When Pb4PtS4Se in R-3m is calculated with MACE-MPA-0 (machine-learned potential) (remark: without LO-TO splitting), the top zone-centre optical mode is 248 1/cm. We ran DFT-PBEsol on Sc2InAlN4 in Pm (uniaxial strain ε = +2% along [010]) and found that its lowest optical-branch frequency at the BZ center (negative for an imaginary mode) is 116.4 1/cm, its average electronic part of the relative permittivity is 6.537 and its long-wavelength index of refraction (isotropic average) is 2.557. We ran HSE06+BSE on CaF2 in Fm-3m (uniaxial strain ε = -1.5% along [110]) and found that its E_b^exc of the direct-exciton ground state is 1.309 eV, its optical gap (lowest bright exciton) is 8.390 eV and its RI at 589 nm (incl. excitons) is 1.574. When unstrained CaF2 (Fm-3m) is measured, the exciton binding energy is 1 eV (single crystal, from exciton peak to conduction band bottom, spectra accuracy about 0.6 eV, X-ray emission/quantum yield spectra) and the refractive index is 1.4 (approximate). We ran DFT-HSE06 on WTi3N4 in P3m1 and found that its bulk modulus B_0 is 237 GPa. We ran DFT-r2SCAN on Cd4Se3S in P-43m and found that its ρ is 5.325 g/cm³, its average nearest-neighbor distance is 2.599 Å, its a-axis length is 6.074 Å, its average distance from S to its 4 nearest neighbors is 2.567 Å and its average distance from Se to its 4 nearest neighbors is 2.652 Å. We ran DFT-PBEsol on Na2LaO6I in R-3 and found that its Debye temperature Θ_D from the average sound velocity is 437.9 K. When zincblende CdS (uniaxial strain ε = +0.8% along [111]) is calculated with DFT-HSE06, the theoretical smallest valence-to-conduction band gap at the same k-point is 1.778 eV. Measurements on unstrained CdS (F-43m) find a band gap of 2.5 eV. When SrPb5Te6 in C2/m is calculated with PET-OMat-S (machine-learned potential) (remark: without LO-TO splitting), the top zone-centre optical mode is 115 1/cm. When Nb4Ni4SiGe3 in I4mm is calculated with SevenNet-0 (machine-learned potential) (remark: without LO-TO splitting), the top zone-centre optical mode is 365 1/cm. We ran HISS on Ti3CuN2 in P63/mmc (at the lattice parameters of Ti3ZnN2) and found that its theoretical bandgap energy is 0.00 eV. When delafossite CuGaO2 in R-3m (uniaxial strain ε = +1.6% along [0001]) is calculated with DFT-PBEsol, the static k value is 10.7. We ran DFT-r2SCAN on vacancy-ordered double perovskite Rb2HfCl6 and found that its enthalpy of formation is -2.29 eV/atom. When CaN2 in I4/mmm is calculated with DFT-HSE06, the N(E) within ~0.2 eV of E_F is 0.336 states/eV per atom and the mean Fermi velocity ⟨v_F⟩ is 6.873 10⁵ m/s. When SbF3 in Ama2 (under an applied pressure of 1 GPa) is calculated with GW (G0W0@PBEsol) (remark: doubtful: the step to a band edge, which was taken from another method's bands, may not hold here), the theoretical bandgap energy is 6.75 eV. Experiment gives SbF3 (Ama2) at ambient pressure an optical gap of 4.3 eV (UV-vis-NIR absorption edge). We ran DFT-r2SCAN on LuAl2Si2 in P-3m1 (+1.6% equibiaxial strain in (0001)) and found that its strain component in the direction normal to (0001) is -1.147 %. When Pt10SnGe in P-1 is calculated with optB88-vdW, the enthalpy of formation is -0.07 eV/atom. We ran SevenNet-0 (machine-learned potential) on CdMg6S7 in R3m and found that its lowest optical-branch frequency at the BZ center (negative for an imaginary mode) is 33.89 1/cm. When GaAl2PN2 in P3m1 is calculated with DFT-r2SCAN, the enthalpy of formation is -0.85 eV/atom. When LiScCu4 in F-43m is calculated with DFT-HSE06, the mean atomic volume is 14.4 Å^3/atom. We ran DFT-r2SCAN on GaGeO3 in P-31m (-3.6% uniaxial strain along [11-20], other dimensions held) and found that its average nearest-neighbor distance is 1.803 Å, its shortest O nearest-neighbour distance is 1.766 Å and its longest O bond length in the first coordination shell is 1.967 Å. When CaSc2ZrO6 in R-3 is calculated with DFT-PBEsol, the lowest optical-branch frequency at the BZ center (negative for an imaginary mode) is 136.9 1/cm, the average electronic part of the relative permittivity is 3.986, the long-wavelength index of refraction (isotropic average) is 1.997 and the linear birefringence (e-ray index minus o-ray index) is -0.321. When Hg4SSeTe2 in P3m1 is calculated with SevenNet-l3i5 (machine-learned potential), the lowest optical-branch frequency at the BZ center (negative for an imaginary mode) is 16.93 1/cm. We ran DFT-r2SCAN on Cs2KRbPt2C4 in Cm (-1% biaxial strain in the (010) plane) and found that its strain energy E_s is 2.894 meV/atom and its ⟨σ_∥⟩ (tension positive) is -1.727 GPa. We ran PET-OMat-S (machine-learned potential) on Rb2CsTeH in P4/mmm and found that its lowest optical-branch frequency at the BZ center (negative for an imaginary mode) is 25.31 1/cm.